Computed values

r2SCAN+rVV10 run on Sc2BeC2 in I4/mmm, no. 139 finished: ΔH_f = -0.51 eV per atom
r2SCAN+U run on BeMn2F6 in Ccce, no. 68 finished: cell volume per atom = 10.5 Å³/atom
r2SCAN+U run on CrReO4 in P2/c, no. 13 finished: cell volume per atom = 10.0 Å³/atom; vs experimental value: CrReO4 (C2/m): volume 10.23 Å³/atom (diffraction)
DFT (r2SCAN) run on Fe6Al9Ge in P4mm, no. 99 finished: G = 104 GPa, modulus of elasticity = 242 GPa
DFT (r2SCAN) run on Mn4Rh3Pt in R-3m, no. 166 finished: magnetization M = 0.00 μB/atom
DFT (r2SCAN) run on BaWCu2 in R-3m finished: ΔH_f = 0.57 eV per atom
DFT (r2SCAN) run on LaMg2GaO5 in P1, no. 1 finished: ΔH_f = -2.90 eV per atom
DFT (r2SCAN) run on K2Pd3Ge in R-3m, no. 166 finished: ρ_calc = 6.58 g cm⁻³, atomization energy per atom = 3.22 eV per atom, electronic DOS g(E_F) = 0.412 per eV per atom
r2SCAN+rVV10 run on Mn2(CN2)S2 in C2/m, no. 12 finished: stabilisation energy of the lowest-energy order found (collinear or non-collinear) with respect to the candidate's own magnetic order = 0.0 meV per magnetic atom, energy gain of noncollinear order at fixed geometry = 0.0 meV per magnetic atom, energy lowering from the most stable collinear to a non-collinear spin structure = 0.0 meV per magnetic atom, stabilisation energy of non-coplanar magnetic order with respect to the lowest-energy planar or collinear order = 0.0 meV per magnetic atom, energy of the FM state above the lowest magnetic order (collinear or noncollinear) = 85 meV per magnetic atom, net magnetization after relaxing the spin orientations = 0.00 T
DFT (r2SCAN) run on KCN in P1, no. 1 finished: bulk modulus B = 17 GPa; vs experimental value: KCN (cubic, Fm-3m): bulk modulus 14.3 GPa (single crystal, 298 K, derived from single-crystal elastic constants)
r2SCAN+U run on BaCoO2 in I-42d finished: maximum altermagnetic splitting ΔE_max = 0.07 eV, energy of the lowest non-altermagnetic order relative to the lowest altermagnetic order = 4.9 meV per magnetic atom
hybrid DFT (HSE06) run on Li2GeIrO6 in R3, no. 146 finished: calculated minimum direct band gap = 1.50 eV
DFT (r2SCAN) run on NiPdO3 in Cmmm, no. 65 finished: cell volume per atom = 10.1 Å³/atom
r2SCAN+rVV10 run on PbSnI3 in P-3m1, no. 164 finished: cell volume per atom = 43.6 Å³/atom
DFT (r2SCAN) run on LiLa4ScTiO10(1 0 1) surface in P21, no. 4 finished: surface energy γ = 1.05 J/m^2
r2SCAN+U run on Mn3SiO8 in C2/c, no. 15 finished: largest atomic magnetic moment = 2.53 μB, volume magnetization μ_0M = 0.00 T, energy of the lowest non-ferromagnetic order relative to the ferromagnetic state = -14 meV per magnetic atom
DFT (r2SCAN) run on LaAu2O in P4/nmm, no. 129 finished: ρ_calc = 11.09 g cm⁻³, atomization energy per atom = 5.12 eV per atom, electronic DOS g(E_F) = 0.355 per eV per atom
r2SCAN+rVV10 run on AuAs3(1 1 1) surface in I-42d, no. 122 finished: surface energy γ = 0.47 J/m^2
PBEsol+DMFT at 600 K with a fixed double counting, paramagnetic run on V2Pd4Au3 in Immm, double counting: fixed, bands: pbesol, kelvin: 600 finished: paramagnetic DMFT band gap = 0.0 eV, ratio of the DMFT effective mass to the band mass = 1.73, electronic specific heat coefficient γ per formula unit from dynamical mean-field theory = 28.1 mJ/(mol K²), largest screened local moment along one axis from paramagnetic DMFT = 1.11 μB, highest DMFT-calculated instantaneous local moment along the quantization axis = 2.27 μB
hybrid DFT (HSE06) run on Cs2TlInS4 in C2, no. 5 finished: calculated minimum direct band gap = 3.03 eV, ρ_calc = 3.96 g cm⁻³, formation energy with respect to competing phases = 49 meV atom⁻¹
r2SCAN+rVV10 run on Ru2AgP3 in Pmn21 finished: calculated E_g = 0.00 eV
r2SCAN+rVV10 run on FeIn2Se3S in P21/m, no. 11 finished: ΔH_f = -0.59 eV per atom
r2SCAN+U+rVV10 run on YBiCoO6 in P-1, no. 2 finished: cell volume per atom = 12.7 Å³/atom
DFT (r2SCAN) run on NaCuHfS3 in Cmcm, no. 63 finished: bulk modulus B = 49 GPa
r2SCAN+rVV10 run on RuWO4N in C2 finished: ΔH_f = -1.60 eV per atom
DFT (r2SCAN) run on LaLuMg2 in Fm-3m, no. 225 finished: G = 24.7 GPa, modulus of elasticity = 61.2 GPa
r2SCAN+D4, harmonic run on ScOBr in Pmmn, no. 59 finished: softest optical mode frequency at the Γ point (r2SCAN, negative for an unstable mode) = 46 cm^-1, r2SCAN maximum zone-center phonon frequency without the nonanalytic correction = 581 cm^-1, lowest cell-doubling phonon frequency (r2SCAN, negative if imaginary) = 20 cm^-1, largest-magnitude imaginary frequency in the r2SCAN phonon spectrum (shown as negative, 0 if none) = 0 cm^-1, highest frequency in the r²SCAN phonon dispersion = 654 cm^-1, ⟨ω_ph⟩ (r2SCAN) = 275 cm^-1
DFT (r2SCAN) run on CuGeNbO5 in P3, no spin finished: ΔH_f = -1.97 eV per atom
DFT (LDA) run on Co5Ni2In11 in P1, no. 1 finished: cell volume per atom = 16.8 Å³/atom
DFT (r2SCAN) run on paramontroseite VO2(1 0 1) surface finished: surface energy γ = 0.53 J/m^2
r2SCAN+U run on CoHf2O5 in P21/m, no. 11 finished: cell volume per atom = 11.5 Å³/atom
r2SCAN+U run on FeIn2VO6 in Pca21, no. 29 finished: ΔH_f = -1.98 eV per atom